{"formula": "orthorhombic HfTe3 (hafnium telluride)", "sg": "Cmcm", "xc": "r2SCAN+rVV10", "volume [Å^3/atom]": 29.6}
{"formula": "orthorhombic intermetallic Y4Ru3Rh", "sg": "Pmmm", "xc": "r2SCAN meta-GGA", "volume [Å^3/atom]": 19.6}
{"formula": "cubic intermetallic CaPdAuBi", "sg": "F-43m", "xc": "r2SCAN meta-GGA", "volume [Å^3/atom]": 21.7}
{"formula": "tetragonal Mn2FeCo2IrAl2", "sg": "P-4m2", "xc": "r2SCAN meta-GGA", "volume [Å^3/atom]": 12.4}
{"formula": "orthorhombic Mn5Ga2B2 (manganese gallium boride)", "sg": "Cmce", "xc": "r2SCAN meta-GGA", "volume [Å^3/atom]": 11.5}
{"formula": "triclinic BaCoRhO6 (barium cobalt rhodium oxide)", "sg": "P1", "xc": "r2SCAN+U", "volume [Å^3/atom]": 14.1}
{"formula": "LiCa2Al", "sg": "Fm-3m", "xc": "r2SCAN meta-GGA", "volume [Å^3/atom]": 27.6}
{"formula": "hexagonal Sc3AuAl3Si2 (scandium gold aluminum silicide)", "sg": "P-62m", "xc": "r2SCAN meta-GGA", "volume [Å^3/atom]": 17.4}
{"formula": "orthorhombic intermetallic Sc8Ru2Pt", "sg": "Imm2", "xc": "r2SCAN meta-GGA", "volume [Å^3/atom]": 20.2}
{"formula": "monoclinic Cu2AuBr8 (copper gold bromide)", "sg": "C2/m", "xc": "r2SCAN+U+rVV10", "volume [Å^3/atom]": 30.0}
{"formula": "triclinic C18H20Au2N8", "sg": "P-1", "measured": "volume = 10.69 Å³/atom (173 K, diffraction)", "xc": "r2SCAN+rVV10", "volume [Å^3/atom]": 9.8}
{"formula": "cubic Rb2MgSnCl6 (rubidium magnesium tin chloride)", "sg": "Fm-3m", "xc": "r2SCAN+rVV10", "volume [Å^3/atom]": 28.8}
{"formula": "monoclinic TlAgTiTe3 (thallium silver titanium telluride)", "sg": "P21/m", "xc": "r2SCAN+rVV10", "volume [Å^3/atom]": 27.9}
{"formula": "tetragonal TlAg2InSe4 (thallium silver indium selenide)", "sg": "I-4", "xc": "r2SCAN+rVV10", "volume [Å^3/atom]": 28.2}
{"formula": "SeAtCl", "sg": "P1", "xc": "r2SCAN+rVV10", "volume [Å^3/atom]": 38.5}
{"formula": "tetragonal FeAl2B2 (iron aluminum boride)", "sg": "P4/mbm", "xc": "r2SCAN meta-GGA", "volume [Å^3/atom]": 9.5}
{"formula": "monoclinic YPuI4 (yttrium plutonium iodide)", "sg": "P2/m", "xc": "r2SCAN+rVV10", "volume [Å^3/atom]": 37.4}
{"formula": "Ru2ZrAl", "sg": "P4/mmm", "xc": "r2SCAN meta-GGA", "volume [Å^3/atom]": 15.3}
{"formula": "monoclinic Ni2RhTe3 (nickel rhodium telluride)", "sg": "P21/m", "xc": "r2SCAN+rVV10", "volume [Å^3/atom]": 21.2}
{"formula": "trigonal PaGeMoO6", "sg": "P-31c", "xc": "r2SCAN+U", "volume [Å^3/atom]": 12.0}
{"formula": "tetragonal Cs2NbIBr5", "sg": "I4mm", "xc": "r2SCAN+rVV10", "volume [Å^3/atom]": 35.6}
{"formula": "Cs2PS4", "sg": "P21/m", "xc": "r2SCAN+rVV10", "volume [Å^3/atom]": 35.0}
{"formula": "monoclinic intermetallic MnAg4Au3", "sg": "C2/m", "xc": "r2SCAN meta-GGA", "volume [Å^3/atom]": 17.2}
{"formula": "monoclinic Pd8Ge2S", "sg": "C2/m", "xc": "r2SCAN meta-GGA", "volume [Å^3/atom]": 15.0}